Task: estimate the WC result for cubic KBH4 (F-43m) (+2% uniaxial strain along [110]).
Answer: volume 11.8 Å³/atom
In experiments on unstrained KBH4 (P42/nmc), the volume is 12.01 Å³/atom (diffraction).

Task: estimate the PET-MAD-S 1.6 (machine-learned potential) result for NiMoAl₁₀ (P312) ((0001) biaxial strain, ε = -1.5%).
Answer: volume 14.4 Å³/atom

Task: estimate the PBEsol+D3 result for GaAlP₂ (Cm) ([010] axis strained uniaxially by +1.2%).
Answer: volume 20.4 Å³/atom

Task: estimate the DFT-PBE result for GaN (P6̄m2).
Answer: volume 10.4 Å³/atom
In experiments on GaN (P63mc), the volume is 11.52 Å³/atom (diffraction).